Computed values

CsAlGe3O8 (P-1) / r2SCAN+rVV10 / energy of formation: -2.2 eV/atom
BeV2N4 (I-42d) / r2SCAN / calculated least direct gap: 1.11 eV
CaCl2 (Fm-3m) / HSE06 / volume: 25 Å³/atom; vs experiment: CaCl2 (Pnnm): volume 28.09 Å³/atom (diffraction)
Ba2NiTaO6 (R-3m) / r2SCAN+U (remark: the magnetic order is undecided) / largest atomic moment: 1.73 μB / magnetisation: 0.08 T / lead of parallel spins over the best other order: 0.0 meV per magnetic atom
B7C2N7 (Fmm2) / PBE / density: 1.67 g/cm³ / cohesive energy: 7.00 eV/atom
MgPdCu (Pnma) / r2SCAN / volume: 14 Å³/atom
LiLuPb (P63mc) / r2SCAN / density: 9.57 g/cm³ / energy above competing phases: 6 meV/atom / cohesive energy: 3.47 eV/atom / states at Fermi level: 0.18 per eV per atom
LiMnO2 (Pnnm) / r2SCAN+U+rVV10 / volume: 9 Å³/atom; vs experiment: LiMnO2 (Pmmn): volume 9.23 Å³/atom (diffraction)
Y6NiAl2 (Immm) / PBE / energy of formation: -0.3 eV/atom
SrMg2(PO4)2 (P-3) / AFQMC on cohesion (with the RPA's size correction) / cohesive energy by AFQMC: 5.56 eV per atom / share of the cohesive energy that comes from correlation: 32 %
SrHgSiS4 (I-4) / r2SCAN / calculated least direct gap: 2.60 eV
HfRhGe (P-62m) / r2SCAN / energy of formation: -0.9 eV/atom